AlAs2In5P4 (space group P3m1); SCAN; hole mass (harmonic mean over directions): 0.194 m_e
barium lead niobium oxide Ba3PbNb2O9 (space group P63/mmc), +0.5% biaxial strain in the (0001) plane; GGA-PBEsol; energy relative to the unstrained cell: 0.366 meV/atom; mean in-plane stress, positive in tension: 0.837 GPa
Cu3Au-type MnPd3; LDA; net moment: 1.1 μB per atom
Cd3Se2Te (space group P3m1), P3m1 order with 33% unlike pairs; PBE0@PBE; calculated smallest direct gap: 1.504 eV
chlorargyrite (silver chloride); r²SCAN (remark: without LO-TO splitting); top optical phonon: 116 cm⁻¹ [measured: highest zone-centre phonon = 119 cm⁻¹ (25 K, far-infrared reflection)]
CdO (space group F-43m), -0.75% biaxial strain in the (001) plane; GGA-PBEsol; volume: 16 Å³ per atom [measured: unstrained CdO (Fm-3m): volume = 12.94 Å³/atom (diffraction)]
beta-cesium chloride; LDA (remark: without LO-TO splitting); top optical phonon: 121 cm⁻¹ [measured: CsCl (Pm-3m): highest zone-centre phonon = 101 cm⁻¹ (film, far-infrared transmission)]
BrCl2Na3 (space group P-6m2), +3% biaxial strain in the (0001) plane; PW91; volume: 26 Å³ per atom